Formula  Space group  Case  Functional  Remark  Result  measured
MgSe₂  #166  -  DFT-LDA  without LO-TO splitting  highest zone-center phonon frequency 275 cm-1  -
Ag3TaSSe3  R3m  -1.5% biaxial strain in the (0001) plane  DFT (PBEsol)  without LO-TO splitting  highest zone-center phonon frequency 379 cm-1  -
wurtsalt ZnZrN₂  #156  at 5 gigapascals  TASK  -  calculated smallest direct gap 3.527 eV  -
Li₂TlBiO₄  #121  -  r2SCAN meta-GGA  -  hole mass (harmonic mean over directions) 0.914 m_e  -
BaIrH₆  #166  -  HSE06 hybrid DFT  -  density of states within about 0.2 eV of the Fermi level 0.341 states/eV per atom; spin polarisation near the Fermi level -99.96 %; largest spin moment on one atom 0.558 μB  -
NbNO  #109  -  HSE06 hybrid DFT  doubtful: it includes the strain energy of another functional's geometry  formation energy -1.76 eV/atom  -
CuAuCdGeS₃Te  #1  -  r2SCAN meta-GGA  -  volume 23.2 Å³/atom  -
ordered H₂Mg₀.₅Cd₀.₅O₂  #1  -  DFT-LDA  doubtful: it includes the strain energy of another functional's geometry  energy of mixing from H2CdO2 and H2MgO2 in the Cm structure 8.621 meV/atom  -
TiV₂Ru  #71  -  AM05  -  formation energy -0.35 eV/atom  -
zinc-blende CdSe  #216  +2% (110) biaxial strain  DFT-LDA  -  volume 27.5 Å³/atom  unstrained CdSe (P63mc): volume = 28.05 Å³/atom (diffraction)
Ba2PdAuP2  P-6m2  -  HSE06 hybrid DFT  -  calculated band gap 0.00 eV  -
Ag₃CeBi₂  #164  -  DFT (PBEsol)  -  net magnetic moment 0.16 μB/atom  -
rhombohedral LaCuO₃  -  -  HSEsol  -  lowest optical phonon at the zone centre (negative if imaginary) -403.5 cm⁻¹  -
ordered Al₂CS₀.₅Se₀.₅  #82  shear strain of +5.4% between the [100] and [001] directions  HSE06 hybrid DFT  -  calculated smallest direct gap 2.130 eV  -
LaGe₅  #71  -  r2SCAN meta-GGA  -  lattice constant a 3.982 Å; lattice constant b 6.332 Å; lattice constant c 10.08 Å; density 6.562 g/cm³; mean distance to the nearest neighbour 2.687 Å; mean distance from Ge to its 3 nearest neighbours 2.644 Å  a = 4.029, b = 6.307, c = 9.978 Å (single crystal, single-crystal X-ray diffraction, on the paper's own axes)
ZnIn₂GeO₆  #146  -  HISS  -  calculated smallest direct gap 4.411 eV  -
NiInCu₂  #119  at the lattice parameters of NiAgCu₂  MACE-MPA-0 (machine-learned potential)  -  lowest optical phonon at the zone centre (negative if imaginary) 113.2 cm⁻¹  -
Pt2Mo-type VNi₂  -  +0.8% (010) biaxial strain  MACE-MPA-0 (machine-learned potential)  without LO-TO splitting  highest zone-center phonon frequency 226 cm-1  -
ordered Mg₀.₂₅Hg₀.₂₅Zn₀.₅Te  #156  -  DFT-LDA  doubtful: it includes the strain energy of another functional's geometry  formation energy -0.40 eV/atom  -
Ca₃SeC₃  #187  +1% (0001) biaxial strain  r2SCAN meta-GGA  -  calculated smallest direct gap 2.230 eV  -
Ag5Sn  C2  -3% biaxial strain in the (100) plane, other dimensions held  PET-MAD-S 1.6 (machine-learned potential)  -  lowest optical phonon at the zone centre (negative if imaginary) 70.91 cm⁻¹  -
ordered In₀.₈Al₀.₂As  #160  -  HSE06 hybrid DFT  -  calculated smallest direct gap 0.713 eV  -
IrAuCu₂  #160  at the lattice parameters of NiAuCu₂  r2SCAN meta-GGA  -  mean distance to the nearest neighbour 2.497 Å; mean distance from the Ir site to its 12 nearest neighbours 2.688 Å  -
Ba₃SrTa₂S₉  #164  -  HSE06 hybrid DFT  -  calculated band gap 1.42 eV  -